DFT results

CaCuAl3 (Pnma) by DFT-r2SCAN -> volume 18 Å³/atom
CsCeS2Cl (P21/m) by r²SCAN+rVV10 -> volume 33 Å³/atom
Sr6Sb2AsSe (P21/c) by r²SCAN+rVV10 -> volume 37 Å³/atom
WFeRuIr (Pmmm) by DFT-r2SCAN -> volume 14 Å³/atom
B3S3Br3 (P21/c) by r²SCAN+rVV10 -> volume 25 Å³/atom [experiment: volume 26.09 Å³/atom (diffraction)]
Ag2ZnGa3 (Pmm2) by DFT-r2SCAN -> volume 17 Å³/atom
CaTiIr (P4/nmm) by DFT-r2SCAN -> volume 22 Å³/atom
Ca5Pd6In (Immm) by DFT-r2SCAN -> volume 21 Å³/atom
YFe6Ge6 (P6/mmm) by DFT-r2SCAN -> volume 14 Å³/atom
Ba3U2O7 (C2) by r²SCAN+U -> volume 19 Å³/atom
PtSeCl (P42/mmc) by DFT-r2SCAN -> volume 23 Å³/atom
Rb2GaTe3O12 (R-3m) by DFT-r2SCAN -> volume 14 Å³/atom
CrAmO6 (C2) by r²SCAN+rVV10 -> volume 14 Å³/atom
GaI2Cl (P-1) by r²SCAN+rVV10 -> volume 37 Å³/atom
AuSbSe2 (R-3m) by r²SCAN+rVV10 -> volume 30 Å³/atom
Ni3Bi2S2 (R-3m) by DFT-r2SCAN -> volume 18 Å³/atom [experiment: Ni3Bi2S2 (C2/m): volume 18.28 Å³/atom (diffraction)]
SrCa2Au2 (P4/mbm) by DFT-r2SCAN -> volume 29 Å³/atom
NaPbVF6 (P-31c) by r²SCAN+U -> volume 15 Å³/atom
Li2CePuF8 (I-4) by r²SCAN+U -> volume 13 Å³/atom
ScZr2Ir2 (Cmcm) by DFT-r2SCAN -> volume 18 Å³/atom
LaSc4Ga5 (P4/mmm) by DFT-r2SCAN -> volume 20 Å³/atom
CuCo4AlSe8 (F-43m) by DFT-r2SCAN -> volume 18 Å³/atom
LiAg2BrCl2 (Cmc21) by r²SCAN+rVV10 -> volume 24 Å³/atom
Sn5SbTe4 (I4/m) by r²SCAN+rVV10 -> volume 31 Å³/atom
KVP2S7 (C2) by DFT-r2SCAN -> volume 24 Å³/atom [experiment: volume 23.32 Å³/atom (diffraction)]
NaAc2TaS6 (R-3) by r²SCAN+rVV10 -> volume 24 Å³/atom
ScTi2InN (P4/mmm) by DFT-r2SCAN -> volume 16 Å³/atom
BiCu2Cl6 (C2) by r²SCAN+U+rVV10 -> volume 25 Å³/atom
BaAgNpSe3 (Cmcm) by r²SCAN+rVV10 -> volume 28 Å³/atom
C6H4N6O8Pb3 (C2/c) by r²SCAN+rVV10 -> volume 11 Å³/atom [experiment: volume 11.36 Å³/atom (293 K, diffraction)]
K2La2US6 (C2/m) by r²SCAN+rVV10 -> volume 30 Å³/atom
CaCoSi2 (P21/m) by DFT-r2SCAN -> volume 16 Å³/atom